crystal; symmetry; case; theory; remark; result; measured
Fe3Ni; Immm; -; GGA-PBEsol; -; V/N 11.1 Å³/atom; -
MnBiNbO5; P1; tin substituting for bismuth (SnBi), 1 in every 4 substituted; HSE; -; "a-axis lattice constant 5.403 Å; lattice parameter b 7.200 Å; lattice parameter c 7.318 Å; ⟨d⟩ from the doped site to its 5 NNs 2.388 Å; ΔV/V (per-atom volumes) -0.216 %"; -
Nb5Pt4Cu; P4/mmm; (110) surface, 7.9 Å film; HSE; doubtful; electronic DOS in a window of about ±0.2 eV centered on the Fermi energy 0.734 states/eV per atom; -
CaSnS2; P4/nmm; (101) surface, 7.6 Å film; revTPSS; -; ionization energy 5.31 eV; -
Y2Sc5InN8; P4/mmm; neutral indium-on-scandium antisite defect (InSc) (site 2 of 2), 32 atoms per supercell; r2SCANh; -; "calculated largest eigenvalue gap in the neighborhood of the Fermi level 1.512 eV; calculated E_LUMO − E_HOMO 1.512 eV"; -
TlGeSbBr6; P312; neutral lithium interstitial (Li_i), 27-atom supercell, elemental reference states; LDA; doubtful; formation enthalpy -1.23 eV; -
Nb4NiPt; P4mm; -; MACE-MPA-0 (machine-learned potential); -; V/N 16.5 Å³/atom; -
HfZrTaSe6; R3; sheet, 1 layer; rev-vdW-DF2; -; electronic DOS in a window of about ±0.2 eV centered on the Fermi energy 0.418 states/eV per atom; -
Ac4CoCl5; Immm; (100) face, 4.0-Å-thick slab; HSE; -; calculated band gap 0.24 eV; -
MgAl2O4; Cmcm; Mo substituting for Mg, 1 in 6; r²SCAN; -; "net magnetic moment of the simulation cell (spin only) 4 μ_B; max. atomic spin moment ms 2.442 μ_B"; -
Ti5MnPt6; Immm; -; GGA-PBEsol; -; V/N 14.7 Å³/atom; -
BePbZn6S8; Cm; neutral sulfur monovacancy (VS) (site 2 of 8), 32 atoms per supercell; HSE; -; "average nearest-neighbor outward relaxation at the defect site -0.201 Å; largest displacement magnitude among host-lattice atoms 0.837 Å"; -
GeSi15; Pmm2; neutral Si vacancy (site 10 of 11), 32-atom cell; HSE; -; calculated E_LUMO − E_HOMO 0.000 eV; -
HfZrCN; P3m1; neutral nitrogen monovacancy (VN) (next to 6 Zr), 32 atoms per supercell; HSE; -; electronic DOS in a window of about ±0.4 eV centered on the Fermi energy 0.227 states/eV per atom; -
12H-CdI2; P-3m1; freestanding sheet, 2-layer stack; LDA; -; electron affinity 3.86 eV; -
Ga7Te10; R32; -; r2SCAN+SOC; doubtful: it includes the strain energy of another functional's geometry; heat of formation -0.40 eV atom⁻¹; formation enthalpy -958 kJ/mol, or -0.584 eV per atom (relying on a tabulated enthalpy of Ga₂Te₃, at 298 K, by the electromotive force method)
Ag5Al; P-62m; (10-10) face, 4.3-Å-thick slab; r²SCAN; -; surface formation energy 1.07 J m⁻²; -
ZrPdTe4; P-3m1; hafnium substituting for zirconium (HfZr), 1 in every 4 substituted; revTPSS; -; electronic DOS in a window of about ±0.4 eV centered on the Fermi energy 0.442 states/eV per atom; -
Hf3Co3Ga; Cmcm; -; GGA-PBEsol; -; electronic DOS in a window of about ±0.4 eV centered on the Fermi energy 0.812 states/eV per atom; -
BaV2O6; P2_1/c; -; r²SCAN; -; "a-axis lattice constant 4.545 Å; lattice parameter b 5.316 Å; lattice parameter c 9.939 Å; calculated density 4.646 g/cc; mean nearest-neighbour distance 1.829 Å; lattice angle β of the conventional cell 93.71 deg"; -
BaCo2N2; I4/mcm; (101) face, 7.5-Å-thick slab; vdW-DF2; doubtful: it includes the strain energy of another functional's geometry; surface formation energy 0.84 J m⁻²; -
BaZn3Ga; I4mm; (100) face, 6.7-Å-thick slab; HSE12s; -; calculated band gap 0.00 eV; -
Y3Ag2Al; P-3m1; neutral yttrium-on-aluminum antisite defect (YAl), 36 atoms per supercell; HSE; -; electronic DOS in a window of about ±0.4 eV centered on the Fermi energy 0.635 states/eV per atom; -
CaPd6Bi; P4/mmm; titanium substituting for calcium (TiCa), 1 in every 4 substituted; GGA-PBEsol; -; electronic DOS in a window of about ±0.4 eV centered on the Fermi energy 0.497 states/eV per atom; -